DFT results

PBE gives YTiCo$_{11}$ (space group Imm2) a maximum atom-resolved spin moment of 1.640 Bohr magnetons.
optB88-vdW gives CuMnO$_{2}$ (space group P$\bar{1}$) a maximum atom-resolved spin moment of 3.487 Bohr magnetons. Experimentally, it has an ordered moment of 3.03 μB (triclinic low-temperature crednerite (C-1 setting), for Mn, 4 K, neutron powder diffraction).
r2SCAN gives FeAl$_{2}$F$_{9}$ (space group P$\bar{3}$m1) a maximum atom-resolved spin moment of 4.340 Bohr magnetons.
r2SCAN predicts that mcconnellite (CuCrO$_{2}$) (remark: not the ground state) has a maximum atom-resolved spin moment of 2.878 Bohr magnetons. In experiments on CuCrO2 (R-3m), the ordered moment is 2.8 μB (single crystal, for Cr, 5 K, neutron diffraction).
PBE+U predicts that Pb$_{2}$VReO$_{6}$ (space group C2/m) has a maximum atom-resolved spin moment of 2.390 Bohr magnetons.
LAK gives MnWSb$_{2}$ (space group P$\bar{3}$m1) a maximum atom-resolved spin moment of 3.762 Bohr magnetons.
PBE gives Ta$_{2}$TiCrO$_{8}$ (space group Imm2) a maximum atom-resolved spin moment of 2.914 Bohr magnetons.
PBE+U predicts that Ni$_{2}$OF$_{2}$ (space group P4$_{2}$/nmc) has a maximum atom-resolved spin moment of 1.790 Bohr magnetons.
r2SCAN gives KLaRu$_{2}$O$_{6}$ (space group P4/mmm) (remark: doubtful) a maximum atom-resolved spin moment of 1.385 Bohr magnetons.
r2SCAN gives LiMn2HgF7 (space group Imma) a maximum atom-resolved spin moment of 4.580 Bohr magnetons.
r2SCAN predicts that Mn$_{4}$SiO$_{7}$ (space group P6$_{3}$) has a maximum atom-resolved spin moment of 4.500 Bohr magnetons.
PBEsol predicts that LiNiGaCl$_{6}$ (space group P$\bar{3}$1c) (remark: not the ground state) has a maximum atom-resolved spin moment of 1.428 Bohr magnetons.
PBE+U predicts that Sr3NiO4F (space group I4/mcm) has a maximum atom-resolved spin moment of 2.030 Bohr magnetons.
r2SCAN gives Cu$_{4}$V$_{3}$SbO$_{8}$ (space group C2/m) a maximum atom-resolved spin moment of 1.910 Bohr magnetons.
LDA gives a sheet of CoCrCl$_{6}$ (+1% uniaxial strain along the shortest lattice vector) a maximum atom-resolved spin moment of 2.676 Bohr magnetons.
r2SCAN gives MgCoGa$_{3}$O$_{7}$ (space group Cmme) a maximum atom-resolved spin moment of 3.020 Bohr magnetons.
HSE03 predicts that MnSe (space group I-4m2) has a maximum atom-resolved spin moment of 4.432 Bohr magnetons.
HSE06 gives olivine LiMnAsO$_{4}$ (+1% [001] uniaxial strain) (remark: not the ground state) a maximum atom-resolved spin moment of 4.263 Bohr magnetons.
LDA+U predicts that Mg$_{3}$NiO$_{4}$ (space group Pm$\bar{3}$m) (remark: not the ground state; doubtful) has a maximum atom-resolved spin moment of 1.777 Bohr magnetons.
PBE gives O'3-NaNiO2 (space group C2/m) a maximum atom-resolved spin moment of 0.720 Bohr magnetons. When NaNiO2 (C2/m) is measured, the ordered moment is 1 μB (monoclinic Jahn-Teller distorted layered structure, powder, for Ni, neutron diffraction).
PBE predicts that Sc2CoNbO6 (space group C2/m) has a maximum atom-resolved spin moment of 1.877 Bohr magnetons.
TPSS predicts that HgMnSSe (space group Cm) (biaxially strained by +3% in the (001) plane) has a maximum atom-resolved spin moment of 4.219 Bohr magnetons.
PBE gives MnCl$_{2}$ (space group C2/m) a maximum atom-resolved spin moment of 4.356 Bohr magnetons.
PBEsol gives ilmenite-type MnGeO$_{3}$ (space group R$\bar{3}$) (at a pressure of 15 GPa) a maximum atom-resolved spin moment of 4.331 Bohr magnetons. In the lab, MnGeO3 (R-3) at ambient pressure shows an ordered moment of 4.6 μB (for Mn, 4.2 K, time-of-flight neutron powder diffraction).